{"compound": "Ir6Te3S", "space_group": "R3", "method": "DFT (r2SCAN)", "average DOS within approximately ±0.4 eV of the Fermi level [states/eV per atom]": 0.700}
{"compound": "(010) orthorhombic intermetallic Ca3Zn surface", "space_group": "Pnma", "system": "9.9 Å film", "method": "MACE-MPA-0 (machine-learned potential)", "surface formation energy [J/m^2]": 0.5}
{"compound": "LiMnPO5", "space_group": "P-1", "system": "Ge substituting for P, 1 in 4", "method": "hybrid DFT (HSE06)", "calculated largest energy gap near the Fermi level [eV]": 2.268, "calculated HOMO-LUMO gap [eV]": 2.268, "cell spin magnetic moment [Bohr magnetons]": 1, "largest atomic spin magnetic moment [Bohr magnetons]": 2.611}
{"compound": "trigonal magnesium mercury beryllium sulfide (MgHgBeS3)", "space_group": "P3m1", "system": "(11-20) surface, 3.9 Å film", "method": "WC", "remark": "doubtful: it includes the strain energy of another functional's geometry", "surface formation energy [J/m^2]": 0.4}
{"compound": "tetragonal AgIn2AsTe2", "space_group": "I-4m2", "method": "PET-OMAD-S (machine-learned potential)", "V/N [Å³ per atom]": 31}
{"compound": "trigonal magnesium vanadium iodide (Mg2VI6)", "space_group": "P-31m", "system": "two-dimensional (2D) nanosheet, 1 layer", "method": "HSE06+D3", "calculated band gap E_g [eV]": 4.0}
{"compound": "trigonal intermetallic Fe2Co", "space_group": "P-3m1", "system": "Ga_{Co} defect, 1 in 9", "method": "BEEF-vdW", "remark": "doubtful: it includes the strain energy of another functional's geometry", "energy of substitution [eV]": -0.3}
{"compound": "LiMgN", "space_group": "F-43m", "system": "neutral Li vacancy, 48-atom cell", "method": "mBEEF", "calculated largest energy gap near the Fermi level [eV]": 3.295, "calculated HOMO-LUMO gap [eV]": 0.000, "measured": "undoped LiMgN (alloy, Fm-3m): band gap 3.2 eV (photoacoustic spectroscopy)"}
{"compound": "TaNbVW9", "space_group": "Imm2", "method": "SOGGA11", "enthalpy of formation [eV atom⁻¹]": -0.1}
{"compound": "monoclinic scandium indium gallium nitride (Sc3In3Ga2N8)", "space_group": "Cm", "method": "DFT (PBEsol)", "calculated largest energy gap near the Fermi level [eV]": 1.257, "calculated HOMO-LUMO gap [eV]": 1.257}
{"compound": "NbCr4Ga", "space_group": "F-43m", "method": "DFT (r2SCAN)", "average DOS within approximately ±0.4 eV of the Fermi level [states/eV per atom]": 0.575}
{"compound": "(100) monoclinic CoPSe surface", "space_group": "P2_1/c", "system": "11.1 Å film", "method": "DFT (PBEsol)", "surface formation energy [J/m^2]": 0.7}
{"compound": "orthorhombic Sn3Mg2Se2Te3", "space_group": "Immm", "method": "hybrid DFT (HSE06)", "density [g/cm^3]": 5.632, "mean nearest-neighbour (NN) spacing [angstrom]": 2.903, "lattice parameter a [angstrom]": 4.210, "b-axis lattice constant [angstrom]": 6.194, "cell length c [angstrom]": 21.38, "average distance d_avg from Sn to the 6 nearest atoms [angstrom]": 3.107}
{"compound": "Cd3Se2Te", "space_group": "Fdd2", "method": "hybrid DFT (HSE06)", "V/N [Å³ per atom]": 31}
{"compound": "SrPt2Si", "space_group": "P6222", "method": "DFT (PBEsol)", "single-crystal elastic constant C33 [GPa]": 140.9, "single-crystal elastic constant C44 [GPa]": 53.29, "Hill-averaged Poisson ratio": 0.360, "polycrystalline longitudinal sound velocity [km s⁻¹]": 4.073, "aggregate shear-wave velocity V_S [km s⁻¹]": 1.903, "Debye temperature Θ_D from the average sound velocity [K]": 235.5}
{"compound": "tetragonal intermetallic Pt5AgZn4", "space_group": "P4/mmm", "system": "Ag_{Pt} (q = 0) defect (site 2 of 3), 40-atom cell", "method": "DFT (PBEsol)", "average DOS within approximately ±0.4 eV of the Fermi level [states/eV per atom]": 0.263}
{"compound": "hafnium niobium germanide (HfNb2Ge)", "system": "(001)-oriented film, about 8 Å thick (on the ordered crystal's own axes), with V for the outermost Nb", "method": "hybrid DFT (HSE06)", "E_vac − E_F [eV]": 4.1}
{"compound": "monoclinic barium strontium tin selenide (BaSrSn2Se4)", "space_group": "P2/m", "system": "P_{Se} defect (next to 1 Ba, 3 Sn and 2 Sr), 1 in 16", "method": "AM05", "remark": "doubtful: it includes the strain energy of another functional's geometry", "energy of substitution [eV]": 2.0}
{"compound": "orthorhombic intermetallic Sr3Pd3GaSn2", "space_group": "Amm2", "method": "hybrid DFT (HSE06)", "remark": "doubtful", "average DOS within approximately ±0.4 eV of the Fermi level [states/eV per atom]": 0.336, "ΔH_mix relative to SrPdGa (P-62m) and SrPdSn (P-62m) [meV/atom]": -0.452}
{"compound": "orthorhombic nickel phosphide (Ni3P)", "space_group": "Cmcm", "system": "(001) surface, 6.6 Å film", "method": "hybrid DFT (HSE06)", "average DOS within approximately ±0.2 eV of the Fermi level [states/eV per atom]": 0.362}
{"compound": "SrRhIrGe2", "space_group": "F222", "method": "DFT (r2SCAN)", "calculated band gap E_g [eV]": 0.0}
{"compound": "Pd4CuAl3", "space_group": "P4/mmm", "system": "(110) surface, 6.4 Å film", "method": "DFT (PBEsol)", "surface formation energy [J/m^2]": 1.5}
{"compound": "Co3Pt", "space_group": "I4/mmm", "system": "neutral Co vacancy (site 3 of 3), 32-atom cell", "method": "DFT (PBEsol)", "remark": "doubtful: it relaxed to a cell whose proportions differ from the given one's by over 8%", "average DOS within approximately ±0.4 eV of the Fermi level [states/eV per atom]": 1.172, "spin polarization P close to the Fermi level [%]": -58.71, "cell spin magnetic moment [Bohr magnetons]": 42.95, "largest atomic spin magnetic moment [Bohr magnetons]": 1.886}
{"compound": "monoclinic Hf2TaSSe5", "space_group": "Cm", "system": "two-dimensional (2D) nanosheet, 1 layer", "method": "PET-OMat-S (machine-learned potential)", "remark": "doubtful: it includes the strain energy of another functional's geometry", "enthalpy of formation [eV atom⁻¹]": -1.2}